Calculated properties

## BaSrMg4Bi4 (P-3m1), uniaxial [1-100] strain of -1.2%
HSE06@PBE results
calculated energy band gap: 1.0 eV

## NaFeN (P63mc), +1% biaxial strain in the (10-10) plane
PET-OMat-S+D3(BJ) (machine-learned potential) results
remark: without LO-TO splitting
ω_max(Γ): 630 cm^-1

## HfNiSi2 (Pmn21), -0.75% uniaxial strain along [100]
DFT-PBE results
electronic density of states near the Fermi level (within about 0.2 eV): 0.280 states/eV per atom
energy relative to the unstrained structure: 0.435 meV per atom
axial stress under uniaxial loading (tensile positive): -1.245 GPa

## Pd2As (Cmc21), -1.5% biaxial strain in the (001) plane
DFT (LDA) results
electronic density of states near the Fermi level (within about 0.4 eV): 0.379 states/eV per atom

## HfSiC2 (R3m), at 9 GPa
SCAN results
volume: 12 Å³/atom

## chalcopyrite magnesium silicon phosphide (I-42d), +1.5% (001) biaxial strain
DFT-PBE results
calculated min. direct gap: 1.247 eV
observed: unstrained MgSiP2 (chalcopyrite, I-42d): band gap 2.34 eV (UV-vis-NIR transmittance)

## Cd4SnS6 (Cc)
PET-OMat-S+D3(BJ) (machine-learned potential) results
remark: without LO-TO splitting
ω_max(Γ): 395 cm^-1

## MnFeGa4O8 (F-43m), under 9 GPa pressure
DFT (LDA) results
remark: doubtful
electronic density of states near the Fermi level (within about 0.4 eV): 1.109 states/eV per atom